The (11-20) facet of trigonal Mg3P2 (space group P-3m1, trigonal) (12.4-Å-thick slab) was studied in HSEsol, where its calculated smallest direct gap equals 1.586 eV. In experiments on bulk Mg3P2 (Ia-3), the band gap is 1.6 eV (approximate value).
A 2D sheet of monoclinic HfSn2S6 (space group C2/m, monoclinic) (2-layer) was studied in r2SCAN, where its calculated smallest direct gap equals 1.743 eV.
Within WC, wurtzite ZnS is found to have a calculated smallest direct gap of 2.353 eV. As measured, it has a band gap of 3.91 eV (2H, 2 K, gap at Gamma).
The (110) facet of zinc-blende AlN (10.9-Å-thick slab) was studied in WC, where its calculated smallest direct gap equals 2.682 eV. In the lab, AlN (F-43m) shows a smallest direct gap of 5.93 eV (film, spectroscopic ellipsometry).
The (11-20) facet of trigonal CdHgZn2S4 (space group P3m1, trigonal) (3.9-Å-thick slab) was studied in HSE06@PBE, where its calculated smallest direct gap equals 3.455 eV.
The (100) surface of Li2CaGeO4 (space group I-42m) (7.7 Å film) was studied in HSE06@PBE, where its calculated smallest direct gap equals 5.172 eV.
Within HSE06@PBE, the (100) facet of monoclinic Pb6S5Se (space group C2/m, monoclinic) (12.6-Å-thick slab) is found to have a calculated smallest direct gap of 1.444 eV.
monoclinic Bi3SbTe6 (space group Cm, monoclinic) was studied in HSE06@PBE, where its calculated smallest direct gap equals 0.431 eV.
A sheet of Bi2SSe2 (space group R-3m) (2 layers) was studied in HSE06, where its calculated smallest direct gap equals 0.975 eV.
Within HSE06@PBE, chalcopyrite-type LiPN2 is found to have a calculated smallest direct gap of 5.988 eV.
A 2D sheet of orthorhombic GeS (space group Pnma, orthorhombic) (2-layer) was studied in HSE06@PBE, where its calculated smallest direct gap equals 2.148 eV. In experiments on bulk GeS (Pnma), the smallest direct gap is 1.59 eV (single crystal, 295 K, photoreflectance).
Within HSE06@PBE, a sheet of CdGeI4 (space group Pm) (2 layers) is found to have a calculated smallest direct gap of 3.095 eV.
Within PBEsol, the (11-20) facet of trigonal HgCd2S2Se (space group P3m1, trigonal) (6.3-Å-thick slab) is found to have a calculated smallest direct gap of 1.347 eV.
Within revPBE, the (11-20) facet of rhombohedral NaYS2 (space group R-3m, rhombohedral) (8.0-Å-thick slab) is found to have a calculated smallest direct gap of 2.538 eV.
cubic CdSe (space group F-43m, cubic) was studied in PBEsol, where its calculated smallest direct gap equals 0.330 eV. In experiments on it, the band gap is 1.7 eV (sphalerite, 300 K, direct).
A sheet of SiSSe (space group P3m1) (1 layer) was studied in r²SCAN+D3(BJ), where its calculated smallest direct gap equals 1.815 eV.